DFT results

Compound & Symmetry & System & measured & Functional & Remark & Result \\
\hline
NiGe & Pmmn & (010) surface, film thickness 5.0 Å & - & r²SCAN & doubtful: it includes the strain energy of another functional's geometry & surface energy σ 1.19 J/m² \\
Ca₂MgCdN₂I₂ & Cmm2 & - & - & PET-OMat-S (machine-learned potential) & - & cell volume per atom 26.7 Å^3/atom \\
Ge2SnSiO8 & Immm & neutral O vacancy (next to 2 Ge and 1 Sn), 36-atom cell, from the pure elements & - & PBE+D3 & doubtful: it includes the strain energy of another functional's geometry & E_form 3.06 eV \\
orthorhombic tridymite (SiO₂) & C222₁ & - & SiO2 (amorphous): band gap = 9.1 eV & HSE06@PBE & - & calculated VBM–CBM gap 7.34 eV \\
HfO₂ & P4₂/nmc & (100) surface, film thickness 3.6 Å & bulk HfO2 (phase not stated): smallest direct gap = 5.9 eV & HSE03 & - & calculated minimum direct energy gap 5.253 eV \\
Mg2GeSiN4 & Pc & - & - & MACE-MPA-0 (machine-learned potential) & - & Hill-averaged shear modulus GH 92.41 GPa; VRH Young's modulus 231.5 GPa \\
MgZnSe₂ & R3̄m & (101̄0) surface, film thickness 7.7 Å & - & PBEsol+D3(BJ) & - & IP 5.12 eV \\
GaAl₃N₄ & Cm & (010) surface, film thickness 6.3 Å & Al0.75Ga0.25N (alloy, wurtzite, P63mc): band gap = 5.25 eV (film, 300 K, deep-UV photoluminescence) & HSE06@PBE & - & calculated minimum direct energy gap 3.834 eV \\
GaAs & I4̄m2 & Asᵢ[0], 32-atom supercell at -2% (001) epitaxial strain & - & PBE & - & maximum change in position of a host atom 0.907 Å \\
PtNi₅ & C2/m & - & - & SevenNet-l3i5 (machine-learned potential) & - & B0 210 GPa \\
rock-salt PbSe & Fm-3m & (001) surface, 15.5 Å film & - & PET-MAD-S 1.6 (machine-learned potential) & - & surface energy σ 0.26 J/m² \\
GeSi₃ & Pmm2 & In_{Si} (site 2 of 3), +1% (100) biaxial strain ({110} of the parent cubic lattice), 1 out of 24 replaced & - & mBJ & - & calculated width of the largest electronic gap close to EF 0.867 eV; calculated occupied-unoccupied gap 0.000 eV \\